First-principles data

Li<sub>3</sub>Al<sub>2</sub> (space group R-3m), +3.6% biaxial strain parallel to (11-20), zero out-of-plane strain / MACE-MPA-0 (machine-learned potential) / E<sub>strained</sub> − E<sub>unstrained</sub>: 12.62 meV atom⁻¹ / average in-plane stress (tensile positive): 3.188 GPa
ilmenite-type MgSnO3 (space group R-3) / GGA-PBEsol / lowest q = 0 optical phonon frequency ν<sub>opt</sub> (minus sign if imaginary): 153.3 cm-1 / direction-averaged optical dielectric constant: 3.869 / n<sub>∞</sub> (orientational average): 1.967 / linear birefringence (e-ray index minus o-ray index): -0.093
CaPd2As2 (space group I4/mmm), +2% biaxial strain in the (001) plane / GGA-PBE / average DOS within approximately ±0.2 eV of the Fermi level: 0.392 states/eV per atom / E<sub>strained</sub> − E<sub>unstrained</sub>: 3.993 meV atom⁻¹ / average in-plane stress (tensile positive): 1.642 GPa
Pt<sub>5</sub>NiGe<sub>2</sub>Si (space group Pm) / MACE-MPA-0 (machine-learned potential) / bulk modulus B: 176 GPa
Cd<sub>5</sub>Al<sub>3</sub> (space group Amm2), -0.5% equibiaxial strain in (001) / GGA-PBEsol / average DOS within approximately ±0.2 eV of the Fermi level: 0.360 states/eV per atom / E<sub>strained</sub> − E<sub>unstrained</sub>: 0.514 meV atom⁻¹ / average in-plane stress (tensile positive): -0.682 GPa
Y<sub>2</sub>ZnSe<sub>4</sub> (space group P3m1), external pressure of 1.5 GPa / GGA-PBE / cell volume per atom: 31.6 Å³ per atom
ZrBr (zirconium monobromide) (space group R-3m), +1.6% equibiaxial strain in (0001) / PBE+D3(BJ) / cell volume per atom: 25.2 Å³ per atom [expt.: unstrained ZrBr (R-3m): volume 24.86 Å³/atom (diffraction)]
NbNiSi<sub>4</sub> (space group F222) / GGA-PBE / d<sub>max</sub> from Si to its first coordination shell: 2.738 Å
SiC (silicon carbide) (space group P6<sub>3</sub>/mmc) / GGA-PBE / average DOS within approximately ±0.2 eV of the Fermi level: 0.115 states/eV per atom / relative energy vs. the R3m polymorph: 783.8 meV atom⁻¹
TaSi<sub>5</sub>C<sub>6</sub> (space group P3m1), -0.8% equibiaxial strain in (11-20) / r²SCAN / computed E<sub>gap</sub>: 0.00 eV
ordered In<sub>0.5</sub>GaAl<sub>0.5</sub>O<sub>3</sub> (space group R3) / GGA-PBEsol / unit-cell parameter a: 5.088 Å / c-axis lattice parameter: 13.48 Å / crystallographic density D<sub>x</sub>: 6.218 g/cm³ / mean nearest-neighbor separation: 1.935 Å
W3MoS12 (space group P4) / PBE0@PBE / computed E<sub>gap</sub>: 2.08 eV
InGa<sub>3</sub>Al<sub>2</sub>N<sub>6</sub> (space group Cm) / GGA-PBEsol / electron band mass: 0.20 mₑ
NiAs-type PtSn (space group P63/mmc), -1% uniaxial strain along [11-20] / GGA-PBEsol / average DOS within approximately ±0.2 eV of the Fermi level: 0.366 states/eV per atom / mean magnitude of the group velocity on the Fermi surface: 9.688 10⁵ m/s / E<sub>strained</sub> − E<sub>unstrained</sub>: 0.448 meV atom⁻¹ / uniaxial tensile stress (negative in compression): -0.776 GPa
CuSnF<sub>6</sub> (space group R-3), -2% strain applied along the [0001] axis / GGA-PBE / average DOS within approximately ±0.2 eV of the Fermi level: 0.505 states/eV per atom / spin polarization near the Fermi level: -100 % / highest spin magnetic moment among all atomic sites: 0.757 μB
SbTaAs2I2 (space group P-6m2) / PBE+D3(BJ) / ΔE<sub>f</sub>: -0.09 eV/atom
MnP-type chromium phosphide, +0.75% equibiaxial strain in (001) / GGA-PBEsol / average DOS within approximately ±0.2 eV of the Fermi level: 0.818 states/eV per atom / E<sub>strained</sub> − E<sub>unstrained</sub>: 1.544 meV atom⁻¹ / average in-plane stress (tensile positive): 2.977 GPa
SnSi<sub>2</sub>O<sub>6</sub> (space group C222) / r²SCAN / ΔE<sub>f</sub>: -2.46 eV/atom
ordered Mg<sub>0.5</sub>Zn<sub>0.5</sub>Te (space group R3m), -1.5% strain applied along the [11-20] axis / vdW-DF-cx / E<sub>strained</sub> − E<sub>unstrained</sub>: 1.030 meV atom⁻¹ / uniaxial tensile stress (negative in compression): -0.664 GPa
Cu<sub>2</sub>NiBi (space group Fm-3m) / GGA-PBEsol / cell volume per atom: 14.9 Å³ per atom
InGaAlSb3 (space group Cm), Cm order with 57% unlike pairs / PET-OMat-S (machine-learned potential) / aggregate compressional wave velocity V<sub>P</sub>: 3.840 km s⁻¹ / polycrystalline transverse sound velocity: 2.160 km s⁻¹ / θ<sub>D</sub> from elastic constants: 224.9 K
PbSrTi<sub>2</sub>O<sub>6</sub> (space group Amm2) / GGA-PBEsol / lowest q = 0 optical phonon frequency ν<sub>opt</sub> (minus sign if imaginary): 29.81 cm-1
TaMo<sub>2</sub>C<sub>3</sub> (space group P-6m2), -0.8% strain applied along the [0001] axis / GGA-PBE / mean strain normal to the load axis: 0.161 %
LaTaO<sub>4</sub> (lanthanum tantalate) (space group P2/c), -1% strain applied along the [001] axis / WC / computed E<sub>g</sub>^dir: 4.096 eV